{"formula": "orthorhombic SiO2", "sg": "Cmc2_1", "xc": "DD-r2SCANH", "lowest direct band-to-band transition energy minus band gap in DD-r2SCANH [eV]": 0.01}
{"formula": "rhombohedral MgVS2", "sg": "R-3m", "case": "compare: mixture", "xc": "BEEF-vdW", "E_f (BEEF-vdW) [eV per atom]": -1.115, "standard deviation σ_BEEF of the formation energy E_f [eV per atom]": 0.220, "ensemble spread of the energy of decomposition into competing phases [meV atom⁻¹]": 31, "fraction of the ensemble in which it is lower in energy than the mixture of competing phases [%]": 0.0}
{"formula": "hexagonal TiRh6B3", "sg": "P6_3mc", "xc": "GGA-PBEsol", "atomic volume [Å³/atom]": 11.6}
{"formula": "tetragonal NaVN2", "sg": "I-42d", "xc": "derived from VASP (r2SCAN) and from the RPA on formation and cohesion (on r2SCAN's orbitals)", "formation energy difference (RPA − DFT) [eV per atom]": 0.26}
{"formula": "rhombohedral CeScN2", "sg": "R-3m", "xc": "r²SCAN", "ΔH_f [eV per atom]": -1.83}
{"formula": "tetragonal ThSnTe", "sg": "I4/mmm", "xc": "GGA-PBE", "ΔH_f [eV per atom]": -0.98}
{"formula": "Sr2NiPtO6", "sg": "C2/m", "xc": "r²SCAN", "atomic volume [Å³/atom]": 12.1}
{"formula": "orthorhombic ZrNiCu2Be2", "sg": "Cmmm", "xc": "r²SCAN", "ΔH_f [eV per atom]": -0.24}
{"formula": "rhombohedral Ca2Hg2FeO5", "sg": "R3m", "xc": "r2SCAN+U", "total magnetic moment per atom [Bohr magnetons per atom]": 0.00}
{"formula": "HgBO2", "sg": "P21/c", "xc": "r2SCAN+rVV10", "modulus of rigidity [GPa]": 15.8, "Young modulus [GPa]": 41.2}
{"formula": "orthorhombic LiAlH4", "sg": "Pnc2", "xc": "r²SCAN", "total magnetic moment per atom [Bohr magnetons per atom]": 0.00}
{"formula": "VMoN2", "sg": "P63/mmc", "xc": "r²SCAN", "modulus of rigidity [GPa]": 275.3, "Young modulus [GPa]": 660}
{"formula": "Ba2TiSi2O8", "sg": "P4bm", "xc": "r²SCAN", "ΔH_f [eV per atom]": -3.29}
{"formula": "AgCdMo2F16", "sg": "P-1", "xc": "r2SCAN+U", "calculated minimum direct band gap [eV]": 0.25}
{"formula": "orthorhombic CsK2AuO2", "sg": "Pnma", "lab value": "volume = 23.91 Å³/atom (diffraction)", "xc": "r²SCAN", "atomic volume [Å³/atom]": 23.8}
{"formula": "orthorhombic Ag2SnSe3", "sg": "Cmc2_1", "xc": "r2SCAN+rVV10", "ΔH_f [eV per atom]": -0.25}